DFT results

formula	symmetry	case	experimental value	functional	result
fluorite cadmium fluoride	-	-	Poisson's ratio = 0.358 (fluorite, 295 K, Hill average of single-crystal constants, ultrasonic pulse), longitudinal speed of sound = 4.829 km/s (fluorite, 295 K, Hill average of single-crystal constants, ultrasonic pulse), transverse speed of sound = 2.274 km/s (fluorite, 295 K, Hill average of single-crystal constants, ultrasonic pulse), Debye temperature = 317 K (CaF2 type, 298 K, diffraction, X-ray Debye-Waller factors)	PET-OMAD-S (machine-learned potential)	Hill-averaged Poisson ratio 0.377; longitudinal wave velocity of the polycrystalline aggregate 4.748 km s⁻¹; speed of sound (shear waves, polycrystal) 2.111 km s⁻¹; elastic Debye temperature θD 301.2 K
NaCl-type lanthanum phosphide	-	-	-	PET-OMAD-S (machine-learned potential)	Hill-averaged Poisson ratio 0.366; longitudinal wave velocity of the polycrystalline aggregate 4.153 km s⁻¹; speed of sound (shear waves, polycrystal) 1.907 km s⁻¹; elastic Debye temperature θD 213.4 K
rock-salt sodium chloride	Fm-3m	-	Poisson's ratio = 0.249 (NaCl type, polycrystal, Voigt average from single-crystal elastic constants), longitudinal speed of sound = 4.5 km/s (halite, isotropic polycrystal average), transverse speed of sound = 2.611 km/s (rock salt, 298 K, Hill average of measured single-crystal constants, ultrasonic pulse), Debye temperature = 321 K (cubic, single crystal)	PBEsol	Hill-averaged Poisson ratio 0.254; longitudinal wave velocity of the polycrystalline aggregate 4.589 km s⁻¹; speed of sound (shear waves, polycrystal) 2.634 km s⁻¹; elastic Debye temperature θD 310.6 K
double perovskite Cs2AgAsBr6	-	-	-	WC	Hill-averaged Poisson ratio 0.317; longitudinal wave velocity of the polycrystalline aggregate 3.120 km s⁻¹; speed of sound (shear waves, polycrystal) 1.614 km s⁻¹; elastic Debye temperature θD 169.5 K
w-BN	P63mc	+0.8% biaxial strain in the (11-20) plane	BN (cubic, F-43m): Poisson's ratio = 0.121 (298 K, isotropic aggregate average from single-crystal elastic constants); unstrained BN (wurtzite, P63mc): longitudinal speed of sound = 16000 m/s (orientational average, inelastic X-ray scattering), transverse speed of sound = 11450 m/s (orientational average, inelastic X-ray scattering), Debye temperature = 1400 K (300 K)	PBEsol	Hill-averaged Poisson ratio 0.114; longitudinal wave velocity of the polycrystalline aggregate 15.88 km s⁻¹; speed of sound (shear waves, polycrystal) 10.48 km s⁻¹; elastic Debye temperature θD 1883 K
CsCl-type MgRh	Pm-3m	-	-	LDA	Hill-averaged Poisson ratio 0.294; longitudinal wave velocity of the polycrystalline aggregate 5.577 km s⁻¹; speed of sound (shear waves, polycrystal) 3.012 km s⁻¹; elastic Debye temperature θD 413.2 K
cubic sodium antimonide	-	-	-	PBEsol	Hill-averaged Poisson ratio 0.279
half-Heusler TiNiSn	F-43m	-	Poisson's ratio = 0.271 (half-Heusler, polycrystal, RUS), Debye temperature = 417 K (calorimetric, low-temperature specific heat)	PET-OMAD-S (machine-learned potential)	Hill-averaged Poisson ratio 0.268; longitudinal wave velocity of the polycrystalline aggregate 5.412 km s⁻¹; speed of sound (shear waves, polycrystal) 3.048 km s⁻¹; elastic Debye temperature θD 393.7 K
half-Heusler NbRuSb	F-43m	-	-	PET-OMAD-S (machine-learned potential)	Hill-averaged Poisson ratio 0.337; longitudinal wave velocity of the polycrystalline aggregate 5.220 km s⁻¹; speed of sound (shear waves, polycrystal) 2.587 km s⁻¹; elastic Debye temperature θD 323.2 K
zinc-blende CdS	F-43m	-	CdS (P63mc): longitudinal speed of sound = 4.5 km/s (300 K), transverse speed of sound = 1.79 km/s, Debye temperature = 219 K; CdS (hexagonal, P63mc): Poisson's ratio = 0.38 (polycrystal, 293 K)	PBEsol	Hill-averaged Poisson ratio 0.370; longitudinal wave velocity of the polycrystalline aggregate 4.205 km s⁻¹; speed of sound (shear waves, polycrystal) 1.912 km s⁻¹; elastic Debye temperature θD 220.0 K
NaCl-type cesium bromide	-	-	CsBr (CsCl structure, Pm-3m): Debye temperature = 149.5 K (from elastic constants, near 0 K); CsBr (CsCl type, Pm-3m): longitudinal speed of sound = 2.491 km/s (single crystal, 286 K, Hill average of single-crystal constants, ultrasonic pulse), transverse speed of sound = 1.408 km/s (single crystal, 298 K, Hill average of single-crystal constants, ultrasonic pulse); CsBr (Pm-3m): Poisson's ratio = 0.266 (polycrystal, 293 K, Hill average computed from single-crystal elastic constants)	PBEsol	Hill-averaged Poisson ratio 0.304; longitudinal wave velocity of the polycrystalline aggregate 2.301 km s⁻¹; speed of sound (shear waves, polycrystal) 1.220 km s⁻¹; elastic Debye temperature θD 113.0 K
antifluorite Na2S	Fm-3m	-	-	PBE	Hill-averaged Poisson ratio 0.235; longitudinal wave velocity of the polycrystalline aggregate 5.360 km s⁻¹; speed of sound (shear waves, polycrystal) 3.153 km s⁻¹; elastic Debye temperature θD 362.6 K